Calculations on HfGe3O8 [P-42m] with SevenNet-0 (machine-learned potential) yield an average volume per atom of 10 Å^3/atom.
Calculations on a sheet of InSe with HSE06@PBE yield an ionization potential of 6.4 eV.
With rev-vdW-DF2, we obtain for beta-SnS [Cmcm] (-0.8% uniaxial strain along [001]) an average volume per atom of 24 Å^3/atom. Experiment gives unstrained SnS (Pnma) a volume of 24.54 Å³/atom (diffraction).
Calculations on Ca6BiSiN2 [Fm-3m] with PET-OMat-S (machine-learned potential) yield an average volume per atom of 23 Å^3/atom.
With MACE-MPA-0 (machine-learned potential), we obtain for Sc5InN6 [P2/m] (uniaxially strained by -2% along [010]) an average volume per atom of 12 Å^3/atom.
Calculations on rhombohedral CsPbF3 with vdW-DF-cx yield a formation energy of -2.7 eV atom⁻¹.
Calculations on Cs2Zn3N2Te [P6/mmm] with DFT-PBE yield an effective mass of electrons of 0.21 m_e.
Calculations on KSb2 [Fd-3m] (on the lattice of KBi2) with WC yield a theoretical band gap Eg of 0.0 eV.